Calculated properties

compound, space group, system, method, remark, E_vac − E_VBM [eV], expt.
HfO₄Si(010) slab, #65, 12.9 Å film, r²SCAN, -, 7.54, -
Pb₆S₅Se(010) slab, #12, 18.9 Å film, RPBE, -, 4.01, -
rutile O₂Ti(001) slab, -, 4.4 Å film, HSE, -, 6.33, "ionisation energy 7.57 eV (single crystal, (001) face, UPS work function plus XPS valence-band edge)"
HfO2, Pca21, "(100) surface, 10.4 Å film", RPBE, -, 6.99, -
MoSTe, P-3m1, "sheet, 1 layer", optB86b-vdW, doubtful, 4.65, -
BO₄Sb(100) slab, #82, 4.8 Å film, GGA-PBEsol, -, 6.34, -
AsIn₃P₂(010) slab, #44, 19.2 Å film, RPBE, -, 4.88, -
Al₂CO(112̄0) slab, #160, 9.7 Å film, HSEsol, -, 5.44, -
Mg₄O₅Zn, -, "(100)-cut slab, about 13 Å thick ({211} on the underlying cubic axes), with Ca for the outermost Mg", GGA-PBEsol, -, 2.97, -
O₂Si, -, "(100)-cut slab, about 8 Å thick", PBEsol+D3(BJ), -, 8.65, -
B1 ClK(110) slab, -, 6.8 Å film, HSE, -, 6.60, ClK (Fm-3m): ionisation energy 8.6 eV (slow-electron absorption)
15R-SZn(112̄0) slab, #160, 7.6 Å film, HSE06+D4, -, 6.86, SZn (phase not stated): ionisation energy 7.5 eV (photothreshold)
Ga₃In₃S₂Se₄, -, isolated sheet, LDA, doubtful, 6.11, -
HfTiO4, C2/m, "(100) surface, 12.2 Å film", GGA-PBE, -, 5.72, -
MoSeTe, P3m1, "sheet, 2 layers", rev-vdW-DF2, -, 4.42, -
WC-type TeZr(112̄0) slab, -, 7.6 Å film, GGA-PBEsol, -, 3.87, -
chalcopyrite AgGaS2, I-42d, "(110) surface, 8.0 Å film", LDA, -, 6.17, -
Al₄GaP₅(100) slab, #82, 17.3 Å film, MS2, -, 5.75, -
corundum-type Ga₂O₃(0001) slab, -, 13.5 Å film, rSCAN, -, 7.32, -
hexagonal O₃TiZn(101̄1) slab, -, 8.4 Å film, HSE, -, 7.80, -
InSbSe₃, #160, "isolated sheet, 1 layer", MS2, doubtful, 5.39, -
CGeSi₂(112̄0) slab, #156, 6.8 Å film, GGA-PBE, -, 4.35, -
MgZn2O3, Imm2, "(010) surface, 9.7 Å film", r²SCAN, -, 6.31, -
SSn₃Te₂(101̄0) slab, #164, 15.0 Å film, HSE03, "doubtful: the step to a band edge, which was taken from another method's bands, may not hold here", 4.33, -
BiSbTe₃, #160, "isolated sheet, 2 layers", LDA, -, 5.07, -
Cd₃SSeTe(112̄0) slab, #156, 4.4 Å film, GGA-PBE, -, 5.72, -
Ge2BiSb3Te8, Cm, "sheet, 1 layer", HSE06@PBE, doubtful, 4.65, -
STe₂Y₂, -, isolated sheet, GGA-PBE, -, 5.69, -
CuPt-ordered AlAs₂Ga(112̄0) slab, -, 4.0 Å film, GGA-PBEsol, -, 5.46, -
InGa2P3, P3m1, "(11-20) surface, 5.9 Å film", HSE06@PBE, -, 5.76, -
α-AgGaO₂(112̄0) slab, -, 9.0 Å film, GGA-PBEsol, -, 5.29, -
GaN₃Sc₂(110) slab, #139, 8.8 Å film, r²SCAN, -, 3.99, -